crystal, symmetry, system, method, remark, result, measured
trigonal Ba3HfSn2O9, "P-3m1, No. 164", -, DFT (PBEsol), -, bulk modulus 158 GPa, -
Cd6SeTe5, R3, -, MACE-MPA-0+D3(BJ) (machine-learned potential), -, bulk modulus 39 GPa, -
rhombohedral CuInGe2O6, "R3, No. 146", -, r2SCAN meta-GGA, -, formation energy -1.43 eV/atom, -
rhombohedral Cd2Zn3S2Te3, "R3m, No. 160", -, DFT (PBEsol), without LO-TO splitting, highest zone-center phonon frequency 311 cm-1, -
Ba2Y2O5, C2/m, -, HSE06 hybrid DFT, -, volume 17.3 Å³/atom, -
KMgCuSe2, P2/c, -, PET-OMat-S (machine-learned potential), -, volume 27.1 Å³/atom, -
trigonal In6NP5, "P3m1, No. 156", -, PET-MAD-S 1.6 (machine-learned potential), -, elastic constant C44 28.48 GPa; Poisson's ratio (Hill average) 0.300; Vickers hardness (empirical estimate) 4.909 GPa; longitudinal speed of sound in a polycrystal 4.788 km/s; transverse speed of sound in a polycrystal 2.558 km/s; elastic Debye temperature 295.4 K, -
A15 V3Si, "Pm-3n, No. 223", -, RPA@r2SCAN, doubtful: it includes the strain energy of another functional's geometry, formation energy -0.42 eV/atom, "formation enthalpy = -185.6 kJ/mol (powder, calorimetry)"
triclinic Cu2C4N2H4IBr, "P1, No. 1", -, BEEF-vdW, doubtful, mean electron effective mass 2.91 m_e, -
rhombohedral Ag2CaPbCl6, "R3, No. 146", -, vdW-DF3-opt1, -, mean electron effective mass 1.13 m_e, -
cubic SrCaAuP, "F-43m, No. 216", -, HSE06 hybrid DFT, -, computed band gap 0.80 eV, -
tetragonal CdCN2, "I-4m2, No. 119", -, PET-OMat-S (machine-learned potential), -, shear modulus (Hill average) 8.66 GPa; Young's modulus (Hill average) 24.73 GPa; elastic constant C11 75.92 GPa; elastic constant C12 19.43 GPa; elastic constant C13 63.87 GPa; elastic constant C33 170.6 GPa, -
monoclinic Ca2ZnIn3, "Cm, No. 8", -, AM05, -, density of states within about 0.2 eV of the Fermi level 0.380 states/eV per atom, -
triclinic SeOF2, "P1, No. 1", at 2 GPa, LMBJ, -, computed band gap 4.91 eV, -
kesterite BeCu2SnS4, -, -, HSE06 hybrid DFT, -, highest zone-centre vibration of the computed cell 517.6 cm⁻¹, -
tetragonal LaAu2Si2, "I4/mmm, No. 139", -, WC, -, volume 19.3 Å³/atom, volume = 19.15 Å³/atom (diffraction)